Simulation summary

With HSE06@PBE, we obtain for InGaAlAs3 (Imm2, #44) a theoretical band gap Eg of 0.96 eV.
With DFT (PBEsol), we obtain for Sb10Te3 (R-3m) (-3% biaxial strain in the (0001) plane) a theoretical band gap Eg of 0.00 eV.
With HSE06@PBE, we obtain for Zr3N4 (Fd-3m) a theoretical band gap Eg of 1.71 eV. As measured, Zr3N4 (cubic (c-Zr3N4), I-43d) has a band gap of 1.6 eV.
With hybrid DFT (HSE06), we obtain for fluorite-type strontium dichloride (Fm-3m, #225) (initial structure: Pbcn) a theoretical band gap Eg of 6.76 eV. In the lab, it shows a band gap of 7.5 eV (Cl K and L2).
With rSCAN, we obtain for ScNbCo2Sb2 (R3m, #160) a theoretical band gap Eg of 1.06 eV.
With revTPSS, we obtain for Ti2Fe4SnC (P4/mmm, #123) (pressurized to 12 GPa) a theoretical band gap Eg of 0.00 eV.
Calculations on a sheet of Cr2IBr5 with HSEsol yield a theoretical band gap Eg of 2.76 eV.
Calculations on a nanosheet of ordered PbS0.5Se0.5 with PBE0@PBE yield a theoretical band gap Eg of 2.32 eV.
Calculations on Ti2SnGeO8 (Cmm2, #35) with hybrid DFT (HSE06) yield a theoretical band gap Eg of 3.30 eV.
Calculations on YSc2In3N6 (P3m1, #156) with hybrid DFT (HSE06) yield a theoretical band gap Eg of 2.42 eV.
Calculations on YScGaN3 (Cmmm, #65) with DFT (PBEsol) yield a theoretical band gap Eg of 0.44 eV.
Calculations on RbH (Fm-3m) (on the lattice of KH) with DFT (PBE) yield a theoretical band gap Eg of 2.79 eV.